Simulation summary

ferrite (iron) / OFR2 / cell parameter a 2.797 Å; vs observed: a = 2.866 Å (bcc, ferrite phase in carbon steel)
tetragonal tungsten disilicide / HSE06 / cell parameter a 3.206 Å / unit-cell edge length c 7.799 Å; vs observed: a = 3.212, c = 7.88 Å (tetragonal)
fcc rhodium / r²SCAN+D4 / cell parameter a 3.788 Å; vs observed: a = 3.803 Å (fcc, 293 K)
Co2TiGa (Fm-3m) / LAK / cell parameter a 5.935 Å; vs observed: a = 5.85 Å (Heusler)
orthorhombic BaI2 (Pnma) / revPBE / cell parameter a 9.072 Å / lattice parameter b 5.622 Å / unit-cell edge length c 11.265 Å; vs observed: a = 8.922, b = 5.304, c = 10.695 Å (quoted from Brackett et al., on the paper's own axes)
lanthanum copper oxysulfide (LaCuOS) (P4/nmm) / AM05 / cell parameter a 3.939 Å / unit-cell edge length c 8.399 Å; vs observed: a = 3.994, c = 8.521 Å
sodium trihydrogen selenite (NaH3Se2O6) (P2_1/c) / PBE0 / cell parameter a 5.845 Å / lattice parameter b 5.082 Å / unit-cell edge length c 11.582 Å / ∠(a, c) 117.72 deg
L21 Ni2TaAl / r²SCAN+D4 / cell parameter a 5.923 Å; vs observed: a = 5.96 Å